First-principles data

crystal; space group; system; observed; functional; calculated bandgap energy [eV]
hafnium tin sulfide (Hf3SnS8); P-4m2, #115; -; -; rev-vdW-DF2; 0.00
Al4NPAs2; R3m, #160; under an applied pressure of 9 GPa; -; B3LYP; 1.03
SiGe5N8; Pm; +2.25% shear strain between [010] and [001]; -; HSE06@PBE; 4.03
SrGa2In2; Imm2; -2.4% biaxial strain in the (010) plane; -; r2SCAN+D3(BJ); 0.00
LiPdGa2; Fm-3m; at 5 GPa; -; rev-vdW-DF2; 0.00
SnGeS2Se2; -; sheet, +1% uniaxial strain along a shortest lattice vector; -; HSE06@PBE; 0.94
Cs6OCl4; R-3c, #167; +2% (0001) biaxial strain, out-of-plane dimension fixed; -; HSE; 3.00
K-Ag-Bi compound K2AgBi; Cmcm, #63; under uniaxial strain of -0.75% in the [100] direction; -; HSE06@PBE; 1.19
K2GeBr6; Fm-3m, #225; -; -; LAK; 1.15
O1-nickel dioxide; -; +0.5% equibiaxial strain in (0001); -; PBE0; 2.90
hexagonal gallium(III) nitride; -; -; band gap 3.4 eV (wurtzite, optical); GGA-PBEsol; 1.90
In3Ga4As3Sb4; R3m, #160; under uniaxial strain of +1.5% in the [0001] direction; -; GGA-PBE; 0.00
B4AsN3; P-43m, #215; -; -; r2SCAN0; 2.44
Pt-Ni-Fe compound PtNi2Fe3; P3m1, #156; -; -; GGA-PBEsol; 0.00
InHgAsS3; Cc, #9; +0.75% equibiaxial strain in (001); -; r²SCAN; 1.04
Rb-Pt-Pd compound Rb4PtPd; R-3m, #166; constrained to the K4PtPd lattice; -; PBEsol0; 1.83